DFT results

| Crystal | Space group | Case | Theory | Remark | Result | measured |
|---|---|---|---|---|---|---|
| β-GaS | P63/mmc | sheet, 2 layers | r2SCAN+D3(BJ) | - | cleavage energy 0.3 J/m^2 | - |
| triclinic ordered Ga₀.₇₅Al₀.₂₅As | P1, #1 | neutral vacancy on the arsenic sublattice (site 4 of 4), under +1% of biaxial strain in the (001) plane ({311} on the underlying cubic axes), 32-atom cell | PW91 | - | theoretical widest gap in the density of states around EF 0.532 eV; theoretical energy of the lowest unoccupied state relative to the highest occupied state 0.000 eV | Ga0.75Al0.25As (alloy, F-43m): band gap 1.81 eV (film, 300 K, direct, reflectivity) |
| tetragonal Ca₂SnGe₂ | P4/mbm, #127 | - | DFT (r2SCAN) | - | density of electronic states g(E) within roughly 0.4 eV on either side of the Fermi level 0.356 states/eV per atom | - |
| cubic HfFe₂ | Fd3̄m, #227 | - | DFT (PBEsol) | - | cell length a 6.886 Å | a = 7.02 Å |
| β-hafnium nitride chloride | - | 2D sheet, 2 layers | r2SCAN+rVV10 | - | electron affinity χ 4.3 eV | - |
| hexagonal TaNb₂N₃ | P6̄m2, #187 | molybdenum-on-tantalum substitution, 1 in 4 | PET-OMat-S (machine-learned potential) | - | ΔE_sub 1.3 eV | - |
| monoclinic CaMgO₄ | P2₁/c, #14 | (001) slab, 5.2 Å film | DFT (PBE) | - | E_vac − E_VBM 4.6 eV | - |
| PdPtGe2 | Pmn21 | - | PET-OMAD-S (machine-learned potential) | - | atomic volume 16 A^3/atom | - |
| rhombohedral ordered Hf₀.₅Ti₀.₅Si | R3̄m, #166 | - | DFT (r2SCAN) | - | mean Fermi velocity ⟨vF⟩ 4.571 10⁵ m/s | - |
| 2H-SnS2 | P-3m1 | sheet, 1 layer | optB86b-vdW | - | electron effective mass 0.39 m₀ | - |
| chalcopyrite cadmium germanium arsenide | - | (110) slab, 4.2 Å film | DFT (PBEsol) | - | surface formation energy 0.5 J/m^2 | - |
| rhombohedral carbon | R3̄m, #166 | neutral vacancy (site 2 of 2), 36-atom cell, from the pure elements | DFT-LDA | doubtful: it includes the strain energy of another functional's geometry | energy of formation 8.3 eV | - |